As measured, Ni (Fm-3m) has a volume of 10.94 Å³/atom (diffraction).
Q: What does DFT-PBEsol give for Ni (Fm-3m)?
A: The volume is 10.4 A^3/atom.

Q: What does DFT-PBEsol give for a (010)-oriented film of ZrNi (approximately 15 Å thick, with Ti on the outermost Zr sites)?
A: The average DOS within approximately ±0.2 eV of the Fermi level is 1.030 states/eV per atom.

Q: What does DFT (LDA) give for In2SeS (P-3m1)?
A: The electron effective mass m* is 0.07 m_0.

Task: estimate the DFT-PBEsol result for MgZr2O5 (Cmcm).
Answer: heat of formation -3.31 eV atom⁻¹

Q: What does DFT-PBE give for the GaAl5N6(10-10) surface (P31m) (9.4 Å thick film)?
A: The valence band maximum below the vacuum level is 5.83 eV.

Task: estimate the DFT-PBE result for a neutral Al-on-Ga antisite in Zr4GaAlC2 (P-6m2) (32-atom cell, from the pure elements).
Answer: energy of formation 0.34 eV

Task: estimate the DFT-PBEsol result for zirconium incorporated on the tantalum sublattice (Zr_Ta) in Ta2NbCN2 (Amm2) (12.5% Zr substitution).
Answer: average DOS within approximately ±0.4 eV of the Fermi level 0.289 states/eV per atom

Q: What does PBEsol+D3 give for a neutral Ga vacancy in Ga2Te5 (I4/m) (28-atom cell, Te-rich) (remark: doubtful: it includes the strain energy of another functional's geometry)?
A: The energy of formation is 2.44 eV.

Q: What does DFT-r2SCAN give for the NaGa4(100) surface (I4/mmm) (4.2 Å thick film)?
A: The calculated band gap is 0.00 eV.

Task: estimate the DFT-PBE result for the (001) surface of B20 MnSi (P213) (6.7 Å film) (remark: doubtful: it includes the strain energy of another functional's geometry).
Answer: surface energy 2.08 J/m²

In the lab, bulk TaN (ε, hexagonal B35) shows a band gap of 0 eV (a metal, no gap).
Task: estimate the DFT (LDA) result for the θ-TaN(11-20) surface (13.2 Å thick film).
Answer: calculated band gap 0.00 eV

Q: What does DFT-PBE give for the CaCuP(11-20) surface (P6_3/mmc) (8.0 Å thick film)?
A: The valence band maximum below the vacuum level is 3.67 eV.

Q: What does DFT-PBEsol give for a neutral zirconium monovacancy (V_Zr) in HfZr2TiO8 (P-42m) (24-atom simulation cell)?
A: The calculated largest gap near E_F is 3.440 eV and the calculated E_gap (HOMO-LUMO) is 0.000 eV.

Q: What does DFT-r2SCAN give for gallium incorporated on the germanium sublattice (Ga_Ge) in B20 CoGe (1 in every 16 substituted) (remark: doubtful: it includes the strain energy of another functional's geometry)?
A: The energy of substitution is -0.31 eV.

Q: What does DFT-PBEsol give for Mo substituting for Bi in Li2NbBiO6 (R3) (1 in 4)?
A: The a is 5.323 Å, the cell length c is 14.30 Å, the average distance from the dopant site to its 6 nearest neighbors is 1.944 Å and the relative change in volume per atom is -0.794 %.

Q: What does WC give for the MoGeSi(100) surface (I4mm) (9.8 Å thick film) (remark: doubtful: it includes the strain energy of another functional's geometry)?
A: The surface energy is 2.47 J/m².

Task: estimate the DFT-r2SCAN result for LuSc3Os8 (P3m1).
Answer: calculated band gap 0.00 eV

Measurements on ZnO (P63mc) find an ionisation energy of 7.82 eV (photothreshold).
Q: What does DFT (LDA) give for the B3 ZnO(110) surface (8.0 Å thick film)?
A: The valence band maximum below the vacuum level is 6.25 eV.

Q: What does DFT-PBE give for the Li2MgPb(0001) surface (P6_3/mmc) (4.3 Å thick film)?
A: The valence band maximum below the vacuum level is 2.62 eV.

Q: What does HSE06@PBE give for the (11-20) surface of InAlPSb (R3m) (8.5 Å film)?
A: The CBM depth below vacuum is 3.69 eV.

Q: What does MACE-MPA-0 (machine-learned potential) give for a neutral silicon monovacancy (V_Si) in thortveitite-type In2Si2O7 (relative to the pure elements, supercell of 33 atoms)?
A: The energy of formation is 14.63 eV.

Task: estimate the DFT (LDA) result for the Ni2In3(0001) surface (P-3m1) (15.7 Å thick film).
Answer: average DOS within approximately ±0.2 eV of the Fermi level 0.346 states/eV per atom

Task: estimate the r²SCAN+D3(BJ) result for tellurium incorporated on the arsenic sublattice (Te_As) in SrAuAs (Cmcm) ((10-10) biaxial strain ε_∥ = +3% (ordered-cell indexing), 1 of 8 sublattice sites) (remark: doubtful: it includes the strain energy of another functional's geometry).
Answer: energy of substitution 0.12 eV

Task: estimate the DFT-PBE result for the Cd2SeTe(11-20) surface (P3m1) (6.8 Å thick film).
Answer: calculated band gap 1.67 eV

Q: What does PET-OMAD-S (machine-learned potential) give for TaNbN2 (Pmc2_1)?
A: The arithmetic mean of the Voigt and Reuss shear moduli is 62.72 GPa and the VRH-averaged elastic modulus E is 172.6 GPa.

Q: What does DFT-PBEsol give for Ru3Pd (Pm-3m)?
A: The density is 12.50 g/cc, the mean nearest-neighbour distance is 2.680 Å, the a is 3.790 Å, the mean bond length at the Pd site for 12-fold coordination is 2.680 Å and the mean bond length at the Ru site for 12-fold coordination is 2.680 Å.

Q: What does rev-vdW-DF2 give for a neutral germanium monovacancy (V_Ge) (next to 3 Co and 6 Ti) in Ti3Co3Ge2Si (P3) (relative to the pure elements, supercell of 27 atoms) (remark: doubtful: it includes the strain energy of another functional's geometry)?
A: The energy of formation is 2.72 eV.

Q: What does DFT-PBE give for ScAlPb4Nb2O12 (Amm2) (remark: doubtful)?
A: The electron effective mass m* is 0.96 m_0.

Task: estimate the HSE06@PBE result for the InGa3AlAs5(010) surface (Cm) (4.1 Å thick film).
Answer: CBM depth below vacuum 3.42 eV

Task: estimate the vdW-DF-cx result for PtPdTe2Se2 (Pm).
Answer: average DOS within approximately ±0.2 eV of the Fermi level 0.432 states/eV per atom

Q: What does DFT-PBE give for MnCoFeNi5 (P4/mmm)?
A: The volume is 11.2 A^3/atom.

Task: estimate the DFT-PBEsol result for Li2Ag2Cl3Br (R3m) (remark: without LO-TO splitting).
Answer: highest optical phonon frequency at Γ 347 cm⁻¹